Simulation summary

compound	space group	case	functional	remark	result	measured
GaAl4PAs4	Imm2	at 3 GPa	r²SCAN	-	volume 22 A^3/atom	-
Ta5Mo3	Im-3m	-	HSE	-	electronic DOS in a window of about ±0.2 eV centered on the Fermi energy 0.901 states/eV per atom	-
Mn3Ge	I4/mmm	-0.5% biaxial strain in the (100) plane	GGA-PBEsol	not the ground state	calculated VBM–CBM gap 0.0 eV	unstrained Mn3Ge (phase not stated): band gap 0 eV (a metal, no gap)
Sc2InN3	Pmmm	-	HSE	-	calculated VBM–CBM gap 1.8 eV	-
monoclinic WO3	P21/c	-	PET-MAD-S 1.6 (machine-learned potential)	-	volume 13 A^3/atom	volume 13.24 Å³/atom (diffraction)
Rb2CAs2	C2/m	-	r²SCAN	doubtful	directionally averaged hole effective mass (harmonic mean) 1.497 m_0	-
Co3NiAl4	Im-3m	-	GGA-PBEsol	-	wavenumber of the lowest-lying optical phonon at the Brillouin zone centre (negative if imaginary) 158.2 cm-1	-
InGaSTe	P-3m1	-1% biaxial strain in the (0001) plane	PET-MAD-S 1.6+D3(BJ) (machine-learned potential)	-	strain-induced change in total energy 1.394 meV atom⁻¹; average in-plane normal stress (+ tensile, − compressive) -0.811 GPa	-
chalcopyrite ZnSiAs2	-	-	GGA-PBEsol	-	formation energy per atom -0.2 eV per atom	formation enthalpy -92.9 kJ/mol
Ca2AuCu	P4/mmm	-	MACE-MPA-0 (machine-learned potential)	-	volume 23 A^3/atom	-
Be2ZnCdSe4	Pc	-	HSEsol	-	volume 20 A^3/atom	-
MgCdS2	Pc	-	r2SCAN+D4	-	calculated VBM–CBM gap 2.3 eV	-
LiLa2CuO2S2	P-4m2	-	HSE	-	calculated direct band gap 3.364 eV	-
Ti4TaV3Mn2	Amm2	+1% uniaxial strain along [100]	HSE	-	volume 15 A^3/atom	-
Zn4SeS2Te	Pmm2	-	LDA	-	formation energy per atom -0.5 eV per atom	-
Ti2CrFe	Fm-3m	-	MACE-MPA-0 (machine-learned potential)	-	polycrystalline longitudinal elastic wave velocity v_l 6.844 km/s; polycrystalline shear wave velocity 3.584 km/s; θ_D from elastic constants 504.3 K	-